Simulation summary

We ran DFT (LDA) on Mn2PF (R-3m, #166) (remark: not the ground state; doubtful: it includes the strain energy of another functional's geometry) and found that its E_form is -0.53 eV atom⁻¹.
We ran DFT-PBE on NiAs-type PtSn (P63/mmc, #194) (+2% strain applied along the [11-20] axis) and found that its cell parameter along the c axis is 5.501 Å, its volumetric mass density is 12.43 g/cm^3, its average nearest-neighbour interatomic distance is 2.767 Å, its minimum first-shell distance around Sn is 2.783 Å, its maximum first-shell Sn–neighbour separation r_max is 2.788 Å and its average strain perpendicular to the loading direction is -0.783 %. As measured, unstrained PtSn (NiAs type (B8), P63/mmc) has a = 4.11, c = 5.44 Å. As measured, unstrained PtSn (niggliite, nickeline group, P63/mmc) has a density of 13.18 g/cm³.
When Sn2TiSiO8 (Cmm2, #35) is calculated with MACE-MPA-0 (machine-learned potential), the E_form is -2.34 eV atom⁻¹.
We ran DFT-PBEsol on K2NiF4-type Ca2GeO4 (I4/mmm, #139) (P = 5 GPa) and found that its lattice parameter a is 3.695 Å, its cell parameter along the c axis is 11.55 Å, its volumetric mass density is 4.564 g/cm^3, its average nearest-neighbour interatomic distance is 1.960 Å, its minimum first-shell distance around O is 1.848 Å and its maximum first-shell O–neighbour separation r_max is 1.886 Å. In experiments on Ca2GeO4 (K2NiF4 type, I4/mmm) at ambient pressure, a = 3.7, c = 11.88 Å (298 K, X-ray powder diffraction) and the density is 4.42 g/cm³ (298 K, X-ray density, X-ray powder diffraction).
When 4H-BaMnO3 (P63/mmc, #194) is calculated with DFT-PBEsol (remark: not the ground state), the theoretical electronic band gap is 0.22 eV.
When InGa2Al3P6 (Pm, #6) (biaxially strained by +0.5% in the (010) plane) is calculated with DFT-PBEsol, the theoretical smallest valence-to-conduction band gap at the same k-point is 1.375 eV.
When rock-salt CsCl is calculated with DFT (LDA) (remark: without LO-TO splitting), the ω_max(Γ) is 114 cm-1. In experiments on CsCl (Pm-3m), the highest zone-centre phonon is 101 cm⁻¹ (film, far-infrared transmission).
We ran DFT-PBE on A15 V3Sn (Pm-3n, #223) and found that its E_form is -0.08 eV atom⁻¹. As measured, it has a formation enthalpy of -66.9 kJ/mol (cubic, 298 K).
We ran DFT-PBEsol on InGa3N4 (P63mc, #186) (shear strain of +2.25% between the [1-100] and [0001] directions) and found that its strain energy Es is 1.498 meV per atom and its shear stress component is 1.740 GPa.
We ran DFT-PBEsol on YSc2Al2N5 (R-3m, #166) and found that its lowest zone-center optical phonon frequency (negative if imaginary) is 96.49 cm-1, its mean clamped-ion dielectric constant is 8.934 and its mean long-wavelength refractive index is 2.989.
We ran DFT-PBEsol on WCr2B3 (Amm2, #38) (biaxially strained by +1% in the (001) plane) and found that its lattice parameter a is 8.962 Å, its lattice parameter b is 3.038 Å, its cell parameter along the c axis is 7.977 Å, its volumetric mass density is 9.796 g/cm^3, its average nearest-neighbour interatomic distance is 2.000 Å and its minimum first-shell distance around B is 1.757 Å.
We ran rVV10 on GaSBr (Pmmn, #59) and found that its hole effective mass (harmonic mean over directions) is 0.716 m₀.
When VW2MoSi8 (Cmmm, #65) is calculated with DFT-PBE (remark: doubtful: it includes the strain energy of another functional's geometry), the E_form is -0.40 eV atom⁻¹.
We ran DFT-PBEsol on CuGa5Se8 (P-42m, #111) and found that its theoretical electronic band gap is 0.44 eV.
We ran mBJ on RbO4Cl (F-43m, #216) and found that its conduction-band effective mass is 1.10 m₀.
We ran DFT-PBEsol on C49 ZrSi2 (biaxially strained by +0.5% in the (001) plane) and found that its theoretical electronic band gap is 0.00 eV. Experimentally, unstrained ZrSi2 (Cmcm) has a band gap of 0 eV (metallic, no gap).
We ran DFT-PBE on Ni4Zn (R-3m, #166) (-0.8% strain applied along the [0001] axis) and found that its cell volume per atom is 11.3 Å³/atom.
When CdVO3 (Cmcm, #63) is calculated with DFT (r2SCAN), the largest local magnetic moment (spin contribution) is 1.021 μB.
When γ-Si3N4 (Fd-3m, #227) is calculated with DFT (LDA), the theoretical smallest valence-to-conduction band gap at the same k-point is 3.303 eV. When Si3N4 (Fd-3m) is measured, the band gap is 4.8 eV (c (cubic)).
When PtNi3SiGe3 (Pm) (-0.8% uniaxial strain along [001]) is calculated with DFT-PBE, the lattice parameter a is 5.439 Å, the lattice parameter b is 3.528 Å, the cell parameter along the c axis is 5.887 Å, the volumetric mass density is 9.071 g/cm^3, the average nearest-neighbour interatomic distance is 2.378 Å and the minimum first-shell distance around Pt is 2.458 Å.
When NaVO2 (C2/m, #12) is calculated with MACE-MPA-0 (machine-learned potential), the cell volume per atom is 11.2 Å³/atom.
When LiCuAg6O4 (C2, #5) is calculated with MACE-MPA-0+D3(BJ) (machine-learned potential), the lowest zone-center optical phonon frequency (negative if imaginary) is 46.86 cm-1.
When MoP (I41md, #109) is calculated with RPBE, the density of states N(E) averaged over approximately EF ± 0.2 eV is 0.594 states/eV per atom and the average Fermi velocity is 3.974 10⁵ m/s.
When ScLuAl2O6 (P-3m1) is calculated with rSCAN (remark: doubtful: it includes the strain energy of another functional's geometry), the E_form is -3.67 eV atom⁻¹.
When TiNbMo2 (P2/m, #10) is calculated with SevenNet-l3i5 (machine-learned potential), the bulk modulus K is 178 GPa.
We ran DFT-PBEsol on AuAlSn2O6 (Pmm2) (at 5 GPa) and found that its cell volume per atom is 12.3 Å³/atom.
We ran DFT-PBEsol on KLaSn2O6 (P4/mmm, #123) (+1% strain applied along the [001] axis) and found that its strain energy Es is 1.023 meV per atom and its axial stress under uniaxial loading (tensile positive) is 2.438 GPa.
When orthorhombic Ta3N5 (biaxially strained by -1.6% in the (001) plane) is calculated with PET-OMat-S (machine-learned potential), the cell volume per atom is 12.8 Å³/atom. In the lab, unstrained Ta3N5 (Cmcm) shows a volume of 12.82 Å³/atom (diffraction).
We ran PET-MAD-S 1.6 (machine-learned potential) on LiMgC12 (P6/mmm) and found that its lowest zone-center optical phonon frequency (negative if imaginary) is 105.8 cm-1.
When VNbCN (P3m1, #156) is calculated with PET-OMat-S (machine-learned potential), the bulk modulus K is 290 GPa.
When Na2Ba2H3F3 (P-4m2, #115) (P = 12 GPa) is calculated with PW91, the theoretical smallest valence-to-conduction band gap at the same k-point is 3.829 eV.
When HfTiN2 (P4/mmm, #123) (fixed HfZrN2 cell) is calculated with DFT (LDA), the density of states N(E) averaged over approximately EF ± 0.2 eV is 0.446 states/eV per atom, the average Fermi velocity is 6.893 10⁵ m/s, the arithmetic mean of the Voigt and Reuss shear moduli is 143.6 GPa, the polycrystalline Young's modulus (Hill) is 344.4 GPa, the C11 is 384.5 GPa and the C12 is 112.9 GPa.